We ran DFT-PBEsol on LaCoAl6 in P4/mmm and found that its average DOS within approximately ±0.2 eV of the Fermi level is 0.416 states/eV per atom. Experiment gives unstrained Ba1 Si1 Zn1 (P63/mmc) a volume of 26.90 Å³/atom (diffraction). We ran DFT-r2SCAN on Ba1 Si1 Zn1 in P6_3/mmc (+1.2% equibiaxial strain in (10-10)) and found that its volume is 27.4 Å^3/atom.